Computed values

formula & space group & system & theory & remark & result & experiment \\
\hline
ordered TaTe1.5Se0.5 & P3m1, trigonal & - & MACE-MPA-0 (machine-learned potential) & doubtful: it includes the strain energy of another functional's geometry & E_f -0.46 eV atom⁻¹ & - \\
InYAl2N4 & P-42m, tetragonal & - & SevenNet-0 (machine-learned potential) & - & K0 146 GPa & - \\
SrTiO3 & Amm2 & on the lattice of BaTiO3 & HSE06 hybrid DFT & - & calculated energy band gap 3.94 eV & unstrained SrTiO3 (Pm-3m): band gap 3.2 eV (powder, photoelectrochemical photocurrent spectrum) \\
Co3Ni2Si10 & R-3m, rhombohedral & -3% isotropic strain within the (11-20) plane & DFT-LDA & - & electronic density of states near the Fermi level (within about 0.4 eV) 0.203 states/eV per atom; strain-induced change in total energy 27.49 meV per atom; mean in-plane stress σ∥ (positive = tensile) -12.47 GPa & - \\
Fe2CoNi5 & Pmmm, orthorhombic & - & DFT (PBEsol) & - & electronic density of states near the Fermi level (within about 0.2 eV) 0.646 states/eV per atom; electron spin polarization in an energy window around EF -53.87 %; shear modulus (VRH average) 115.1 GPa; modulus of elasticity (Hill average) 295.2 GPa; highest spin moment of any atom 2.762 μ_B & - \\
Zr2SnPtS8 & C2/m & C2/m order with 33% unlike pairs & PET-OMat-S (machine-learned potential) & - & E_f -0.92 eV atom⁻¹ & - \\
LiVS2 & C2/m & - & r2SCAN meta-GGA & - & net magnetization 0.00 Bohr magnetons per atom & - \\
GaMn & P4/mmm, tetragonal & in the unit cell of NiMn & DFT (PBEsol) & - & electronic density of states near the Fermi level (within about 0.4 eV) 1.233 states/eV per atom; highest spin moment of any atom 1.060 μ_B & - \\
HfTiC & R3m & +1% biaxial strain in the (10-10) plane & PET-OMAD-S (machine-learned potential) & - & V/N 14.7 Å³ per atom & - \\
PtSe2 & P-3m1, trigonal & in the unit cell of PtS2 & PBE+D3(BJ) & - & K0 146 GPa & - \\
Cs2Sn2Cl3Br3 & Cm & on the lattice of Cs2Ge2Cl3Br3 & HSE06 hybrid DFT & - & calculated energy band gap 0.00 eV & unstrained CsSnCl1.5Br1.5 (alloy, Pm-3m): band gap 2.26 eV (diffuse reflectance) \\
α-cristobalite GeO2 & P41212 & - & PET-OMat-S+D3(BJ) (machine-learned potential) & - & elastic stiffness constant C44 43.31 GPa & - \\
ZnHgTe2 & P4/mmm & - & MACE-MPA-0 (machine-learned potential) & - & K0 46 GPa & - \\
ordered In0.375Ga0.5Al0.125Se & P3m1, trigonal & [1-100] axis strained uniaxially by +1% & PBE+D3(BJ) & - & hole effective mass (harmonic mean over directions) 0.188 m_0; strain-induced change in total energy 0.514 meV per atom; stress along the uniaxial loading direction (positive for tension) 0.703 GPa & - \\
zinc-blende CdTe & F-43m & +1% uniaxial strain along [111] & DFT (PBEsol) & - & lattice parameter along the a axis 6.502 Å; ρ 5.799 g cm⁻³; average nearest-neighbor distance 2.814 Å; distance from tellurium to the closest atom in its first coordination shell 2.814 Å; distance from Te to its farthest first-shell neighbor 2.821 Å; mean transverse normal strain -0.293 % & unstrained CdTe (F-43m): density 5.86 g/cm³ (300 K); unstrained CdTe (cubic, F-43m): a = 6.477 Å \\
PaOBr3 & C2/m, monoclinic & - & LAK & - & calculated energy band gap 2.14 eV & - \\
monoclinic Rb2MoO4 & - & +2.25% [100] uniaxial strain, lateral dimensions fixed & PBEsol0 & doubtful: it includes the strain energy of another functional's geometry & strain-induced change in total energy 1.695 meV per atom & - \\
Ru4C3Si & R3 & - & DFT (PBEsol) & - & E_f 0.40 eV atom⁻¹ & - \\
Na2PdC2 & P-3m1 & - & HSE06@PBE & - & calculated energy band gap 1.66 eV & smallest direct gap 2.09 eV (powder, diffuse reflectance) \\
Fe7Co & P2/m, monoclinic & +0.8% isotropic strain within the (100) plane & DFT (PBE) & - & V/N 11.6 Å³ per atom & - \\
HfNbCN & P4/mmm, tetragonal & - & rev-vdW-DF2 & - & E_f -1.36 eV atom⁻¹ & - \\
ordered MgS0.5Se0.5 & P-4m2, tetragonal & +2% isotropic strain within the (001) plane & DFT (PBEsol) & - & lattice parameter along the a axis 4.181 Å; unit cell dimension c 5.606 Å; ρ 2.705 g cm⁻³; average nearest-neighbor distance 2.496 Å; distance from selenium to the closest atom in its first coordination shell 2.562 Å; distance from Se to its farthest first-shell neighbor 2.562 Å & - \\
Ag11CuSn4 & Pm & - & DFT (PBE) & - & calculated energy band gap 0.00 eV & - \\
InAlPAs & R3m & +2% biaxial strain in the (0001) plane & PET-OMAD-S+D3(BJ) (machine-learned potential) & without LO-TO splitting & highest-frequency Γ mode without LO–TO splitting 371 cm^-1 & - \\
ordered Pb3Mg0.5Zn0.5Se4 & P2/m, monoclinic & - & DFT (PBE) & - & E_f -0.60 eV atom⁻¹ & - \\
ordered MgTe0.25S0.25Se0.5 & Pm, monoclinic & - & MACE-MPA-0 (machine-learned potential) & - & shear modulus (VRH average) 16.09 GPa; modulus of elasticity (Hill average) 43.02 GPa; ν_VRH 0.337; polycrystalline longitudinal sound velocity 4.604 km/s; speed of sound (shear waves, polycrystal) 2.283 km/s; elastic-constant Debye temperature TD 251.5 K & - \\
Nb2Ge3C5 & R3m, rhombohedral & - & PET-OMAD-S (machine-learned potential) & - & K0 177 GPa & - \\
Ge3Si & P3m1 & +2.4% biaxial strain in the (0001) plane & DFT (PBEsol) & - & strain perpendicular to the (0001) plane -0.878 % & - \\
MgMnSSe & Pmm2, orthorhombic & - & DFT (PBE) & not the ground state & net magnetization 1.25 Bohr magnetons per atom & - \\
CoZnO3 & R-3, rhombohedral & - & PW91 & - & highest spin moment of any atom 0.658 μ_B & - \\
ordered Ga0.5Al0.5N & P3m1, trigonal & [0001] axis strained uniaxially by +1% & DFT (PBEsol) & - & mean transverse normal strain -0.192 % & - \\
ordered FeAs0.5Sb0.5 & Amm2, orthorhombic & - & LAK & - & net magnetization 1.03 Bohr magnetons per atom & - \\